Formula  Symmetry  Case  Theory  Remark  Result  expt.
Ca3Ag2In  P4/mmm, #123  -  PET-OMat-S (machine-learned potential)  -  min. optical phonon freq. at Γ (imag. as negative) 58.74 cm⁻¹  -
Au6CuAl2  C2/m, #12  -  PBEsol  -  density of electronic states g(E) within roughly 0.2 eV on either side of the Fermi level 0.276 states/eV per atom  -
HfPd2Se6  C2/m, #12  -  rev-vdW-DF2  -  density of electronic states g(E) within roughly 0.2 eV on either side of the Fermi level 0.164 states/eV per atom  -
fcc Ar  Fm-3m  -  HSE06+D3  -  theoretical E_g 10.15 eV  band gap = 14.2 eV (exciton series limit in absorption and reflection)
ordered Al0.8Ga0.2N  I-4, #82  -  PBEsol  -  theoretical E_g 3.25 eV  -
ZnTlN3O6  R3, #146  -  SevenNet-l3i5 (machine-learned potential)  -  Hill shear modulus 10.84 GPa; VRH-averaged elastic modulus E 28.77 GPa; elastic stiffness c11 47.83 GPa; elastic stiffness c12 20.41 GPa; elastic stiffness c13 16.87 GPa; elastic stiffness c33 45.62 GPa  -
LiNCO  R3m, #160  -  GW (G0W0@r2SCAN)  -  theoretical E_g 8.08 eV  -
MgZnSSe  R3m, #160  -  r2SCAN  -  theoretical E_g 2.58 eV  -
TaHfC2  C2/m, #12  -  r2SCAN  -  atomic volume 11.7 Å³/atom  -
In5CN4  I4/m  +0.75% biaxial strain in the (110) plane  PBEsol  -  atomic volume 12.8 Å³/atom  -
GaScBi2  Ama2, #40  in the GaAlBi2 lattice  PBEsol  doubtful  m_e* 0.60 mₑ  -
Ti8Fe6IrPt  I4/mmm, #139  (110) biaxial strain, ε = -2%  PBEsol  -  atomic volume 12.8 Å³/atom  -
MgZn5O6  C222, #21  (010) biaxial strain, ε = -0.8%  r2SCAN  doubtful: the pseudopotential, basis or grid may have caused an error  m_e* 0.23 mₑ  -
ZnMg2S2Se  C2, #5  -  r2SCAN  -  atomic volume 18.8 Å³/atom  -
IrCu  Pm-3m, #221  -  HSE06  without LO-TO splitting  highest optical phonon frequency at Γ 244 cm⁻¹  -
MnC4N6  P42/mnm  -  PBEsol  not the ground state  atomic volume 16.2 Å³/atom  MnC4N6 (Pnnm): volume = 15.41 Å³/atom (diffraction)
LiMgIr4Sn4  Pmm2, #25  (001) biaxial strain, ε = +0.75%  PBEsol  doubtful  strain energy per atom 0.980 meV/atom  -
MgV5O12  C2, #5  uniaxial strain ∥ [100]: +2%  PBEsol  -  density of electronic states g(E) within roughly 0.4 eV on either side of the Fermi level 0.372 states/eV per atom; spin polarisation near the Fermi level 50.05 %; maximum local spin moment 1.386 μ_B; strain energy per atom 1.238 meV/atom; stress along the uniaxial loading direction (positive for tension) 1.508 GPa  -
TiSTe  R-3m, #166  -  OFR2  -  density of electronic states g(E) within roughly 0.2 eV on either side of the Fermi level 0.427 states/eV per atom  -
Na2MnSnO4  P2/m, #10  AFM, alternating (001) planes  HSE06  -  maximum local spin moment 4.566 μ_B  -
MnCo2Pb  Fm-3m, #225  uniaxial strain ∥ [001]: +1.5%  r2SCAN  -  magnetic moment 1.39 μB/atom  -
YSn2  P6/mmm, #191  -  PBEsol  -  min. optical phonon freq. at Γ (imag. as negative) 35.10 cm⁻¹  -
Na2H4InO4Br  P4/nmm, #129  in the Na2H4InO4Cl lattice  PBEsol  doubtful: two programs disagree under PBEsol  hole eff. mass (directional harmonic avg.) 2.213 mₑ  -
Hf5Pb  Cmmm, #65  -  HSEsol  -  atomic volume 22.0 Å³/atom  -